Simulation summary

We ran HSE06@PBE on monoclinic SnGeSiN4 (Pm) (+5.4% shear strain between [010] and [001]) and found that its calculated band gap is 2.81 eV.
When tetragonal GeSc2Se2Te2 (I-4m2) (-3.6% biaxial strain in the (001) plane) is calculated with PBE, the energy relative to the unstrained cell is 33.50 meV/atom and the mean in-plane stress, positive in tension is -6.153 GPa.
When InGaTe2 (P-6m2) is calculated with PBE+D3, the formation energy is -0.45 eV/atom.
We ran revPBE on cubic lithium metal (Im-3m) and found that its volume is 20.8 Å³/atom. As measured, it has a volume of 21.05 Å³/atom (20 K, diffraction).
We ran PBE on TaNbC2 (P-6m2) and found that its volume is 13.2 Å³/atom.
When rhombohedral BiAlO3 (R3m) (+3% biaxial strain in the (0001) plane, other dimensions held) is calculated with PBEsol, the hole mass (harmonic mean over directions) is 1.392 m_e, the energy relative to the unstrained cell is 21.77 meV/atom and the mean in-plane stress, positive in tension is 9.936 GPa.
When TaNbN2 (Imm2) is calculated with SevenNet-0+D3(BJ) (machine-learned potential), the formation energy is -1.11 eV/atom.
We ran GFN1-xTB (tight binding) on fluorite-type cobalt disilicide (-2% uniaxial strain along [111]) (remark: without LO-TO splitting) and found that its highest zone-center phonon frequency is 348 cm-1.